First-principles data

- AlB4P4Sb in I-4: DFT-r2SCAN mass density 3.650 g/cc, mean NN distance 2.052 angstrom, a-axis lattice constant 7.664 angstrom, lattice parameter c 4.893 angstrom, mean Al-site bond distance (CN = 4) 2.319 angstrom
- ordered LiTaSe0.5S1.5 in P3m1, uniaxial strain ε = +1.5% along [1-100]: DFT-PBEsol lowest optical-branch frequency at the BZ center (negative for an imaginary mode) 44.62 1/cm, orientationally averaged electronic relative permittivity εr,∞ 11.90, directionally averaged long-wavelength refractive index 3.450
- LuMoN3 in Ama2: DFT-PBEsol bulk modulus 140 GPa
- AgCdSbO4 in I-4: DFT-r2SCAN lowest optical-branch frequency at the BZ center (negative for an imaginary mode) 31.32 1/cm
- V4Mo2N3 in C2: DFT-PBEsol mean Mo-site bond distance (CN = 3) 2.054 angstrom
- antimony orthophosphate in Cmcm: DFT-PBEsol calculated Eg^dir 3.780 eV
- Li2RaPbSe4 in I-42m, using the Li2RaGeSe4 cell parameters: DFT-r2SCAN (remark: doubtful) static εr 10
- Nb5In3 in Cmmm: DFT-r2SCAN mass density 8.790 g/cc, mean NN distance 2.914 angstrom, a-axis lattice constant 8.985 angstrom, b-axis length 9.001 angstrom, lattice parameter c 3.780 angstrom, mean Nb-site bond distance (CN = 12) 3.013 angstrom
- ZnCd2STe2 in I-4m2: DFT-PBEsol G_Hill 17.91 GPa, VRH-averaged elastic modulus E 48.00 GPa, elastic stiffness coefficient c11 79.99 GPa, elastic stiffness coefficient c12 27.98 GPa, elastic stiffness coefficient c13 42.72 GPa
- Ru2PtAl3 in Cmmm, at 4.5 GPa: DFT-r2SCAN lowest optical-branch frequency at the BZ center (negative for an imaginary mode) 116.8 1/cm
- ordered Cs0.5RbNa1.5As in R-3m: DFT-PBEsol E_f -0.3 eV per atom
- GaAl4N5 in Imm2: DFT-PBEsol longitudinal sound velocity vl (polycrystalline) 9.555 km/s, polycrystalline transverse sound velocity 5.475 km/s, Debye temperature derived from elastic moduli 822.9 K
- RbAgPbF6 in P312, using the CsAgPbF6 cell parameters: DFT-HSE06 calculated Eg 3.5 eV
- potassium azide in R-3m: DFT-r2SCAN calculated Eg^dir 4.942 eV
- ordered Hg0.2Zn0.8Se0.8Te0.2 in Imm2: PET-OMAD-S (machine-learned potential) lowest optical-branch frequency at the BZ center (negative for an imaginary mode) 27.54 1/cm
- V4TiC4 in I4/m: GFN1-xTB (tight binding) G_Hill 91.06 GPa, VRH-averaged elastic modulus E 236.5 GPa, elastic stiffness coefficient c11 335.5 GPa, elastic stiffness coefficient c12 130.8 GPa, elastic stiffness coefficient c13 119.0 GPa, elastic stiffness coefficient c33 355.1 GPa
- La4S2TeSeH4 in C2/m: optPBE-vdW average electron effective mass 0.45 m_0
- Al2NP in Pmn21, 12 GPa: DFT-HSE06 calculated Eg 0.9 eV
- stannite Cu2ZnGeTe4, uniaxial strain ε = +0.75% along [100]: HISS volume 27 A^3/atom
- L12 niobium trialuminide: WC DOS within ~0.2 eV of EF 0.551 states/eV per atom, average Fermi velocity 5.306 10⁵ m/s
- chalcostibite copper antimony disulphide, -1.5% biaxial strain parallel to (001): DFT (LDA) calculated Eg^dir 0.782 eV; vs lab value: unstrained CuSbS2 (Pnma): smallest direct gap = 1.45 eV (powder, diffuse reflectance)
- Ge5C3 in Cm, -1% biaxial strain parallel to (001): GFN1-xTB (tight binding) volume 15 A^3/atom
- Mg2PtSn in P4/mmm: PET-MAD-S 1.6 (machine-learned potential) elastic stiffness coefficient c44 14.36 GPa, Hill-averaged Poisson ratio 0.363, longitudinal sound velocity vl (polycrystalline) 3.315 km/s, polycrystalline transverse sound velocity 1.536 km/s, Debye temperature derived from elastic moduli 192.3 K
- LaCu2BiO2Se2 in P4mm, +1.5% biaxial strain in the (100) plane: MACE-MPA-0 (machine-learned potential) elastic strain energy 3.027 meV atom⁻¹, average of the two in-plane principal stresses (tension taken as positive) 1.736 GPa